A15 V3Ir (space group Pm-3n), +2.25% shear strain between [001] and [110]
functional: HISS
calculated band gap: 0.00 eV
measured: unstrained V3Ir (A15, Pm-3n): band gap = 0 eV (a metal, no gap)

IrSi2 (space group I4/mcm)
functional: hybrid DFT (HSE06)
calculated band gap: 0.00 eV

Al2Ca3Se6 (space group R3)
functional: HSE12s
calculated band gap: 2.49 eV

ordered In0.5Ga0.25Al0.25S (space group I-4)
functional: GW (G₀W₀@HSE06)
calculated band gap: 2.56 eV

Cd2BeSe3 (space group P3m1)
functional: hybrid DFT (HSE06)
calculated band gap: 1.88 eV

BiLa2As (space group R-3m)
functional: hybrid DFT (HSE06)
calculated band gap: 0.00 eV

AlBiO3 (space group Cm), in the BiGaO3 lattice
functional: AK13
calculated band gap: 3.76 eV

Bi2Ba2O5 (space group P21/c)
functional: DSH
calculated band gap: 3.90 eV

HfScS (space group P4/nmm)
functional: DFT (r2SCAN)
calculated band gap: 0.00 eV

Lu2ZrIn (space group P4/mmm), on the lattice of Sc2ZrIn
functional: hybrid DFT (HSE06)
calculated band gap: 0.00 eV

lithium zinc phosphate (space group I-4), uniaxial ε_[100] = +1%, ε⊥ = 0
functional: r²SCAN+D3(BJ)-ATM
calculated band gap: 4.88 eV

GaSc5N6 (space group P2/m)
functional: DFT (LDA)
calculated band gap: 0.15 eV

CdSiTeO6 (space group P312)
functional: hybrid DFT (HSE06)
calculated band gap: 4.43 eV

HfSnSi2O8 (space group Cmm2), in the SnGeSi2O8 lattice
functional: RS-DDH
calculated band gap: 6.12 eV

PtS2 (space group Fd-3m)
functional: DFT (r2SCAN)
calculated band gap: 1.53 eV
measured: PtS2 (P-3m1): band gap = 0.95 eV

antimony trioxide (space group Fdd2)
functional: HISS
calculated band gap: 4.38 eV
measured: Sb2O3 (phase not stated): band gap = 4.2 eV

GaFe7 (space group I4/mmm), under biaxial strain of -1.5% in the (110) plane
functional: hybrid DFT (HSE06)
calculated band gap: 0.00 eV

YInTe2 (space group R3m), in the InBiTe2 lattice
functional: hybrid DFT (HSE06)
calculated band gap: 0.60 eV

Hg4CdS5 (space group R3m), on the lattice of Hg4ZnS5
functional: HISS
calculated band gap: 1.09 eV

Hf3N2 (space group R-3m), on the lattice of Ti3N2
functional: DFT (LDA)
calculated band gap: 0.00 eV

Sn2Al4Ca3 (space group P-62m)
functional: PBEsol+SOC
calculated band gap: 0.00 eV

tellurium trioxide (space group R-3c), under biaxial strain of -3% in the (11-20) plane
functional: MS-B86bl
calculated band gap: 1.74 eV
measured: unstrained TeO3 (VF3-type rhombohedral (phase I, beta-TeO3), R-3c): band gap = 3.25 eV (powder)

AlIrRuZr (space group F-43m)
functional: hybrid DFT (HSE06)
calculated band gap: 0.70 eV

NBrCl (space group P-1), under biaxial strain of +1.6% in the (100) plane
functional: r²SCAN+D3(BJ)
calculated band gap: 2.05 eV